| compound | space group | system | theory | magnetic moment [Bohr magnetons per atom] | measured |
|---|---|---|---|---|---|
| TiTe3 | P4/mmm, no. 123 | -1% biaxial strain in the (110) plane | vdW-DF2 | 0.51 | - |
| Sr3Cr2O8 | R-3m | - | mBEEF | 0.15 | Sr3Cr2O8 (monoclinic, orbitally ordered, C2/c): saturation moment per atom = 0.1515 μB (single crystal, in a saturating field, 1.5 K, pulsed high-field magnetisation) |
| EuOBr | R-3m, no. 166 | - | PBEsol | 2.00 | - |
| Ru3CoPtNi | P4mm | - | r2SCAN | 0.47 | - |
| FePdS2 | P-6m2, no. 187 | -1% uniaxial strain along [0001] | HSE06 | 0.70 | - |
| Co2Ni3Pd3 | P2/m, no. 10 | -1% uniaxial strain along [010] | PBEsol | 0.81 | - |
| CsGdTe2 | P6_3/mmc, no. 194 | - | PBEsol+SOC | 1.74 | - |
| Pt2CoAl3 | P4/mmm | on the lattice of Rh2CoAl3 | r2SCAN | 0.18 | - |
| Hf2Mn4Al3 | P-3m1, no. 164 | spins alternating (11-20) planes | PBEsol | 0.00 | - |
| FeBi2F8 | C2/m, no. 12 | +1.5% biaxial strain in the (001) plane | r2SCAN | 0.36 | - |
| MgMnRu4Ga2 | P4/mmm, no. 123 | P4/mmm order with 33% unlike pairs | r2SCAN | 0.16 | - |
| MnS6F2 | C2/m, no. 12 | spins ferromagnetic | DD-r2SCANH | 0.56 | - |
| Cu2CrGeSe4 | I-42m, no. 121 | -1.5% biaxial strain in the (001) plane | PBEsol | 0.47 | - |
| M-EuTaO4 | - | - | GAM | 1.00 | - |
| FeRuPt4Ni4 | P4mm, no. 99 | -0.75% biaxial strain in the (110) plane | HSEsol | 0.84 | - |
| CoAl2SO8 | Cmmm | +1.6% biaxial strain in the (001) plane | HSE06 | 0.08 | - |
| ZrMo3S5Te3 | P3m1 | - | LDA | 0.00 | - |
| CrGaBr2F | P4/mmm | spins alternating (001) planes | r2SCAN | 0.00 | - |
| LaMnSi2 | Cmcm, no. 63 | - | LDA | 0.42 | saturation moment per atom = 0.45 μB (powder, 4.2 K, magnetisation extrapolated to infinite field) |
| MnGeS4 | C2/m, no. 12 | - | r2SCAN | 0.49 | - |
| NiTa2O6 | P4_2/mnm, no. 136 | - | rSCAN | 0.23 | - |
| VMnPd6 | P4/mmm, no. 123 | at 10 GPa | LDA | 0.58 | - |
| CoIn2SiO6 | R3, no. 146 | on the lattice of CoIn2GeO6 | r2SCAN | 0.30 | - |
| CuMn2O4 | Fd-3m | spins up-up-down-down | PBEsol | 0.00 | - |